When Cd2Hg2SeSTe2 (space group Pmm2) (-0.75% biaxial strain in the (010) plane) is calculated with DFT-PBEsol, the unit-cell parameter a is 4.383 Å, the unit-cell parameter b is 8.924 Å, the unit cell dimension c is 6.161 Å, the crystallographic density Dx is 6.838 g/cc, the mean NN distance is 2.636 Å and the shortest Se–neighbor distance in the first coordination shell is 2.638 Å. When CoNiCu2 (space group P3m1, trigonal) is calculated with DFT-PBE, the unit-cell parameter a is 2.515 Å, the unit cell dimension c is 8.344 Å, the crystallographic density Dx is 8.890 g/cc, the mean NN distance is 2.485 Å, the shortest Ni–neighbor distance in the first coordination shell is 2.455 Å and the longest center-to-vertex distance in the Ni coordination polyhedron is 2.557 Å. We ran DFT-PBEsol on Ba2ScNbO6 (space group Pmm2, orthorhombic) ((010)-plane biaxial strain: +2.4%) and found that its unit-cell parameter a is 4.182 Å, its unit-cell parameter b is 8.100 Å, its unit cell dimension c is 4.237 Å, its crystallographic density Dx is 5.883 g/cc, its mean NN distance is 2.148 Å and its longest center-to-vertex distance in the O coordination polyhedron is 2.153 Å. When La4Mn3FeSi4 (space group Pmm2, orthorhombic) ((001)-plane biaxial strain: -3%) is calculated with DFT-PBEsol, the unit-cell parameter a is 3.913 Å, the unit-cell parameter b is 7.785 Å, the unit cell dimension c is 7.641 Å, the crystallographic density Dx is 6.339 g/cc, the mean NN distance is 2.546 Å and the shortest La–neighbor distance in the first coordination shell is 2.986 Å. When ordered ZnSn0.5Si0.5O3 (space group P21/c, monoclinic) is calculated with DFT-r2SCAN, the unit-cell parameter a is 5.048 Å, the unit-cell parameter b is 5.132 Å, the unit cell dimension c is 8.941 Å, the crystallographic density Dx is 6.454 g/cc, the mean NN distance is 1.868 Å and the conventional unit cell angle β is 123.9 °. When layered Li2MnO3 (space group C2/m) (-0.8% uniaxial strain along [010]) is calculated with DFT (LDA), the unit-cell parameter a is 4.841 Å, the unit-cell parameter b is 8.289 Å, the unit cell dimension c is 4.914 Å, the crystallographic density Dx is 4.174 g/cc, the mean NN distance is 1.912 Å and the shortest O–neighbor distance in the first coordination shell is 1.871 Å. In experiments on Li2MnO3 (monoclinic layered, C2/m), a = 4.926, b = 8.512, c = 5.022 Å (powder XRD, on the paper's own axes). In experiments on unstrained Li2MnO3 (monoclinic, C2/m), the density is 3.9 g/cm³. We ran DFT-r2SCAN on Cu15Al4 (space group P4/mmm) (+1.5% biaxial strain in the (001) plane) and found that its unit-cell parameter a is 3.666 Å, its unit cell dimension c is 17.55 Å, its crystallographic density Dx is 7.470 g/cc, its mean NN distance is 2.527 Å, its shortest Cu–neighbor distance in the first coordination shell is 2.408 Å and its longest center-to-vertex distance in the Cu coordination polyhedron is 2.593 Å. We ran DFT-PBEsol on Ba3SrNb2O9 (space group P-3m1, trigonal) and found that its unit-cell parameter a is 5.928 Å, its unit cell dimension c is 7.647 Å, its crystallographic density Dx is 5.918 g/cc and its mean NN distance is 2.166 Å. When ordered W0.5Mo0.5Te2 (space group P-3m1, trigonal) ((0001)-plane biaxial strain: +0.75%) is calculated with rev-vdW-DF2, the unit-cell parameter a is 3.561 Å, the unit cell dimension c is 28.07 Å, the crystallographic density Dx is 8.512 g/cc, the mean NN distance is 2.739 Å, the shortest Te–neighbor distance in the first coordination shell is 2.736 Å and the longest center-to-vertex distance in the Te coordination polyhedron is 2.741 Å. When NaNbO3 (space group P4/mbm) (at 8 GPa) is calculated with DFT (LDA), the unit-cell parameter a is 5.299 Å, the unit cell dimension c is 3.894 Å, the crystallographic density Dx is 4.977 g/cc, the mean NN distance is 2.030 Å and the mean distance d_avg of the 6 nearest atoms from the Nb site is 1.946 Å. Measurements on NaNbO3 (orthorhombic, Pbcm) at ambient pressure find a density of 4.55 g/cm³. Measurements on NaNbO3 (phase II, tetragonal, P4/mbm) at ambient pressure find a = 5.564, c = 3.943 Å (873 K). We ran DFT-r2SCAN on B6O (space group R-3m, rhombohedral) (-1.5% [0001] uniaxial strain) and found that its unit-cell parameter a is 5.383 Å, its unit cell dimension c is 12.09 Å, its crystallographic density Dx is 2.655 g/cc, its mean NN distance is 1.571 Å, its shortest O–neighbor distance in the first coordination shell is 1.493 Å and its longest center-to-vertex distance in the O coordination polyhedron is 1.493 Å. When unstrained B6O (B4C type, R-3m) is measured, the density is 2.65 g/cm³ (powder, calculated from cell for B12O2, X-ray density). When unstrained B6O (rhombohedral, R-3m) is measured, a = 5.37, c = 12.31 Å (hexagonal axes). When LaIr3Ge2 (space group P6/mmm, hexagonal) is calculated with DFT-PBEsol, the unit-cell parameter a is 5.632 Å, the unit cell dimension c is 3.803 Å, the crystallographic density Dx is 13.68 g/cc and the mean NN distance is 2.627 Å.